Computed values

Crystal & Space group & Case & Theory & Result & measured \\
\hline
PbGeF8 & C2/m & - & r2SCAN+rVV10, harmonic & min ω$_{opt}$(Γ) (r2SCAN, < 0 if imaginary) 68 cm-1; frequency of the top phonon branch at Γ at the r2SCAN level, ignoring LO-TO splitting 749 cm-1; lowest r2SCAN phonon frequency at zone-boundary points q = G/2 (negative if imaginary) 29 cm-1; wavenumber of the largest imaginary mode at the r²SCAN level (written as negative, 0 if absent) 0 cm-1; maximum phonon frequency (r2SCAN) 773 cm-1; ⟨ω$_{ph}$⟩ (r2SCAN) 298 cm-1 & - \\
Rb3CuC4 & R-3m & - & r2SCAN, harmonic & min ω$_{opt}$(Γ) (r2SCAN, < 0 if imaginary) 62 cm-1; frequency of the top phonon branch at Γ at the r2SCAN level, ignoring LO-TO splitting 1919 cm-1; lowest r2SCAN phonon frequency at zone-boundary points q = G/2 (negative if imaginary) 16 cm-1; wavenumber of the largest imaginary mode at the r²SCAN level (written as negative, 0 if absent) 0 cm-1; maximum phonon frequency (r2SCAN) 1919 cm-1; ⟨ω$_{ph}$⟩ (r2SCAN) 319 cm-1 & - \\
tetragonal BaCsMg$_{3}$P$_{3}$ & P4/nmm, no. 129 & element: Ba & r2SCAN+rVV10, harmonic & min ω$_{opt}$(Γ) (r2SCAN, < 0 if imaginary) 26 cm-1; frequency of the top phonon branch at Γ at the r2SCAN level, ignoring LO-TO splitting 378 cm-1; lowest r2SCAN phonon frequency at zone-boundary points q = G/2 (negative if imaginary) 13 cm-1; wavenumber of the largest imaginary mode at the r²SCAN level (written as negative, 0 if absent) 0 cm-1; maximum phonon frequency (r2SCAN) 379 cm-1; ⟨ω$_{ph}$⟩ (r2SCAN) 199 cm-1 & - \\
tetragonal CeO$_{4}$Ra$_{2}$ & I4/mmm, no. 139 & - & r2SCAN, harmonic & min ω$_{opt}$(Γ) (r2SCAN, < 0 if imaginary) 44 cm-1; frequency of the top phonon branch at Γ at the r2SCAN level, ignoring LO-TO splitting 471 cm-1; lowest r2SCAN phonon frequency at zone-boundary points q = G/2 (negative if imaginary) -82 cm-1; wavenumber of the largest imaginary mode at the r²SCAN level (written as negative, 0 if absent) -82 cm-1; maximum phonon frequency (r2SCAN) 689 cm-1 & - \\
cubic Be$_{2}$C & Fm$\bar{3}$m, no. 225 & - & r2SCAN+rVV10, harmonic & min ω$_{opt}$(Γ) (r2SCAN, < 0 if imaginary) 646 cm-1; frequency of the top phonon branch at Γ at the r2SCAN level, ignoring LO-TO splitting 713 cm-1; lowest r2SCAN phonon frequency at zone-boundary points q = G/2 (negative if imaginary) 403 cm-1; wavenumber of the largest imaginary mode at the r²SCAN level (written as negative, 0 if absent) 0 cm-1; maximum phonon frequency (r2SCAN) 986 cm-1; ⟨ω$_{ph}$⟩ (r2SCAN) 627 cm-1 & - \\
cubic Cs$_{2}$Te & Fm$\bar{3}$m, no. 225 & - & r2SCAN+rVV10, harmonic & min ω$_{opt}$(Γ) (r2SCAN, < 0 if imaginary) 55 cm-1; frequency of the top phonon branch at Γ at the r2SCAN level, ignoring LO-TO splitting 78 cm-1; lowest r2SCAN phonon frequency at zone-boundary points q = G/2 (negative if imaginary) 22 cm-1; wavenumber of the largest imaginary mode at the r²SCAN level (written as negative, 0 if absent) 0 cm-1; maximum phonon frequency (r2SCAN) 101 cm-1; ⟨ω$_{ph}$⟩ (r2SCAN) 55 cm-1 & - \\
orthorhombic AuCKO$_{3}$ & Pmma, no. 51 & - & r2SCAN+rVV10, harmonic & min ω$_{opt}$(Γ) (r2SCAN, < 0 if imaginary) 20 cm-1; frequency of the top phonon branch at Γ at the r2SCAN level, ignoring LO-TO splitting 1612 cm-1; lowest r2SCAN phonon frequency at zone-boundary points q = G/2 (negative if imaginary) -40 cm-1; wavenumber of the largest imaginary mode at the r²SCAN level (written as negative, 0 if absent) -40 cm-1; maximum phonon frequency (r2SCAN) 1632 cm-1 & - \\
tetragonal Ag$_{3}$F$_{2}$ & I4/mmm, no. 139 & - & r2SCAN, harmonic & min ω$_{opt}$(Γ) (r2SCAN, < 0 if imaginary) -37 cm-1; frequency of the top phonon branch at Γ at the r2SCAN level, ignoring LO-TO splitting 328 cm-1; lowest r2SCAN phonon frequency at zone-boundary points q = G/2 (negative if imaginary) -36 cm-1; wavenumber of the largest imaginary mode at the r²SCAN level (written as negative, 0 if absent) -37 cm-1; maximum phonon frequency (r2SCAN) 369 cm-1 & - \\
cubic Be$_{3}$Fe & Pm$\bar{3}$m, no. 221 & - & r2SCAN, harmonic & min ω$_{opt}$(Γ) (r2SCAN, < 0 if imaginary) 445 cm-1; frequency of the top phonon branch at Γ at the r2SCAN level, ignoring LO-TO splitting 600 cm-1; lowest r2SCAN phonon frequency at zone-boundary points q = G/2 (negative if imaginary) 220 cm-1; wavenumber of the largest imaginary mode at the r²SCAN level (written as negative, 0 if absent) 0 cm-1; maximum phonon frequency (r2SCAN) 630 cm-1; ⟨ω$_{ph}$⟩ (r2SCAN) 440 cm-1 & - \\
Ba3ScS4Cl & I4/mcm & - & r2SCAN, harmonic & min ω$_{opt}$(Γ) (r2SCAN, < 0 if imaginary) 36 cm-1; frequency of the top phonon branch at Γ at the r2SCAN level, ignoring LO-TO splitting 394 cm-1; lowest r2SCAN phonon frequency at zone-boundary points q = G/2 (negative if imaginary) -3 cm-1; maximum phonon frequency (r2SCAN) 436 cm-1 & - \\
rhombohedral H$_{6}$Li$_{2}$MnO$_{6}$ & R3, no. 146 & - & harmonic phonons (r2SCAN+rVV10, with PBE+U's Born charges) & min ω$_{opt}$(Γ) (r2SCAN, < 0 if imaginary) 94 cm-1; frequency of the top phonon branch at Γ at the r2SCAN level, ignoring LO-TO splitting 3728 cm-1; lowest r2SCAN phonon frequency at zone-boundary points q = G/2 (negative if imaginary) -71 cm-1; wavenumber of the largest imaginary mode at the r²SCAN level (written as negative, 0 if absent) -71 cm-1; maximum phonon frequency (r2SCAN) 3737 cm-1 & - \\
tetragonal RbOH·2H$_{2}$O & P4mm, no. 99 & - & r2SCAN+rVV10, harmonic & min ω$_{opt}$(Γ) (r2SCAN, < 0 if imaginary) 89 cm-1; frequency of the top phonon branch at Γ at the r2SCAN level, ignoring LO-TO splitting 3799 cm-1; lowest r2SCAN phonon frequency at zone-boundary points q = G/2 (negative if imaginary) 47 cm-1; wavenumber of the largest imaginary mode at the r²SCAN level (written as negative, 0 if absent) 0 cm-1; maximum phonon frequency (r2SCAN) 3800 cm-1; ⟨ω$_{ph}$⟩ (r2SCAN) 1048 cm-1 & - \\
monoclinic ClLiO$_{2}$Pb$_{2}$ & Cm, no. 8 & - & r2SCAN+rVV10, harmonic & min ω$_{opt}$(Γ) (r2SCAN, < 0 if imaginary) 56 cm-1; frequency of the top phonon branch at Γ at the r2SCAN level, ignoring LO-TO splitting 600 cm-1; lowest r2SCAN phonon frequency at zone-boundary points q = G/2 (negative if imaginary) 23 cm-1; wavenumber of the largest imaginary mode at the r²SCAN level (written as negative, 0 if absent) 0 cm-1; maximum phonon frequency (r2SCAN) 641 cm-1; ⟨ω$_{ph}$⟩ (r2SCAN) 234 cm-1 & - \\
trigonal O$_{3}$S$_{3}$TiZr$_{2}$ & P31m, no. 157 & - & r2SCAN+D4, harmonic & min ω$_{opt}$(Γ) (r2SCAN, < 0 if imaginary) 83 cm-1; frequency of the top phonon branch at Γ at the r2SCAN level, ignoring LO-TO splitting 500 cm-1; lowest r2SCAN phonon frequency at zone-boundary points q = G/2 (negative if imaginary) 33 cm-1; wavenumber of the largest imaginary mode at the r²SCAN level (written as negative, 0 if absent) 0 cm-1; maximum phonon frequency (r2SCAN) 551 cm-1; ⟨ω$_{ph}$⟩ (r2SCAN) 296 cm-1 & - \\
orthorhombic CaH$_{2}$O$_{2}$ & Pmn2$_{1}$, no. 31 & - & r2SCAN+D3, harmonic & min ω$_{opt}$(Γ) (r2SCAN, < 0 if imaginary) 63 cm-1; frequency of the top phonon branch at Γ at the r2SCAN level, ignoring LO-TO splitting 3710 cm-1; lowest r2SCAN phonon frequency at zone-boundary points q = G/2 (negative if imaginary) -21 cm-1; maximum phonon frequency (r2SCAN) 3716 cm-1 & CaH2O2 (portlandite, P-3m1): highest zone-centre phonon = 3640 cm⁻¹ (powder, FTIR transmittance in KBr pellet) \\
trigonal AsISe & P3m1, no. 156 & - & r2SCAN+rVV10, harmonic & min ω$_{opt}$(Γ) (r2SCAN, < 0 if imaginary) 72 cm-1; frequency of the top phonon branch at Γ at the r2SCAN level, ignoring LO-TO splitting 238 cm-1; lowest r2SCAN phonon frequency at zone-boundary points q = G/2 (negative if imaginary) 19 cm-1; wavenumber of the largest imaginary mode at the r²SCAN level (written as negative, 0 if absent) 0 cm-1; maximum phonon frequency (r2SCAN) 243 cm-1; ⟨ω$_{ph}$⟩ (r2SCAN) 109 cm-1 & - \\